Sn₃Ge₅SeTe₇ in P1, triclinic
functional: HSE06
calculated max. energy gap near E_F: 0.495 eV
calculated energy gap between occupied and unoccupied states: 0.495 eV

Hg₂OCl in P1̄, triclinic, mercury-site gallium (GaHg) (2-fold site), substituted fraction x = 1/16
functional: LDA
calculated max. energy gap near E_F: 1.440 eV
calculated energy gap between occupied and unoccupied states: 0.000 eV

ferroelectric LiNbO₃ in R3c, rhombohedral
functional: TASK
calculated max. energy gap near E_F: 4.469 eV
calculated energy gap between occupied and unoccupied states: 4.469 eV
expt.: band gap = 3.95 eV (optical absorption)

γ-GaSe
functional: HSE06+D3(BJ)
calculated max. energy gap near E_F: 1.858 eV
calculated energy gap between occupied and unoccupied states: 1.858 eV
expt.: band gap = 2.1 eV (Photoluminescence)

chalcopyrite ZnSiP₂, silicon-site manganese (MnSi), substituted fraction x = 1/10
functional: HSEsol
calculated max. energy gap near E_F: 0.954 eV
calculated energy gap between occupied and unoccupied states: 0.225 eV
net spin magnetic moment per cell: 3 Bohr magnetons
highest spin moment of any atom: 3.742 Bohr magnetons
expt.: undoped ZnSiP2 (I-42d): band gap = 2.13 eV (77 K, pseudodirect or indirect, weak, E perpendicular to c, possibly defect-related, absorption)

Sn₂Si₅Ge₇ in I4̄m2, tetragonal, germanium-site arsenic (AsGe) (site 1 of 4), substituted fraction x = 1/14
functional: HSE06
calculated max. energy gap near E_F: 0.290 eV
calculated energy gap between occupied and unoccupied states: 0.000 eV

Be2HgZnSe4 in Cm
functional: PBEsol
calculated max. energy gap near E_F: 1.064 eV
calculated energy gap between occupied and unoccupied states: 1.064 eV

ScNiAlO₄ in Imma, orthorhombic, neutral oxygen vacancy (VO) (2-fold site), cell size N_atoms = 28
functional: DD-PBE0
remark: not the ground state
calculated max. energy gap near E_F: 1.724 eV
calculated energy gap between occupied and unoccupied states: 1.724 eV
net spin magnetic moment per cell: 8 Bohr magnetons
highest spin moment of any atom: 1.706 Bohr magnetons

Ba₂FeTaO₆ in Fm3̄m, cubic, iron-site nickel (NiFe), substituted fraction x = 1/4
functional: HSE06
remark: not the ground state; doubtful
calculated max. energy gap near E_F: 2.039 eV

Mg₂CuAlSe₄ in I4̄2m, tetragonal
functional: PBEsol
calculated max. energy gap near E_F: 1.361 eV
calculated energy gap between occupied and unoccupied states: 1.361 eV

Fe₂TiO₅ in C2/c, monoclinic, iron-site cobalt (CoFe), substituted fraction x = 1/8
functional: HSE06
calculated max. energy gap near E_F: 2.862 eV
calculated energy gap between occupied and unoccupied states: 2.862 eV
net spin magnetic moment per cell: 1 Bohr magnetons
highest spin moment of any atom: 4.038 Bohr magnetons
expt.: undoped Fe2TiO5 (Cmcm): band gap = 2.18 eV

LiCd₂GaS₄ in I4̄2m, tetragonal, cadmium-site gold (AuCd), substituted fraction x = 1/8
functional: PBEsol
calculated max. energy gap near E_F: 1.461 eV
calculated energy gap between occupied and unoccupied states: 0.000 eV

eldfellite (NaFeS₂O₈), iron-site ruthenium (RuFe), substituted fraction x = 1/4
functional: r2SCAN+rVV10
remark: not the ground state
calculated max. energy gap near E_F: 0.524 eV
calculated energy gap between occupied and unoccupied states: 0.027 eV

Al₄P₂AsSb in I4̄, tetragonal
functional: optB88-vdW
calculated max. energy gap near E_F: 1.289 eV
calculated energy gap between occupied and unoccupied states: 1.289 eV

stannite Cu₂ZnSnS₄, copper-site manganese (MnCu), 25% Mn-doped
functional: HSE03
remark: doubtful: the moment doesn't fit the electron count, so bands are partly filled on this k-mesh
calculated max. energy gap near E_F: 0.514 eV
calculated energy gap between occupied and unoccupied states: 0.000 eV
net spin magnetic moment per cell: 4.75 Bohr magnetons
highest spin moment of any atom: 4.405 Bohr magnetons

monoclinic ZnAs₂
functional: PBEsol
calculated max. energy gap near E_F: 0.231 eV
calculated energy gap between occupied and unoccupied states: 0.231 eV
expt.: band gap = 1.05 eV (monoclinic, exciton optical spectroscopy)